* 15R-zinc sulfide (R3m), -2.4% uniaxial strain along [11-20]: PET-OMat-S (machine-learned potential) volume 20.0 A^3/atom [observed: unstrained ZnS (15-layer polytype, R3m): volume 19.85 Å³/atom (diffraction)]
* Co3 Rh1 (Pmm2), +1.5% uniaxial strain along [001]: MACE-MPA-0 (machine-learned potential) volume 12.0 A^3/atom
* FeSi-type ruthenium monosilicide, at 4.5 GPa: r2SCAN meta-GGA volume 12.8 A^3/atom
* 4H-SiC (P63mc), at 10 GPa: GFN1-xTB (tight binding) volume 10.8 A^3/atom [observed: SiC (R3m) at ambient pressure: volume 10.36 Å³/atom (diffraction)]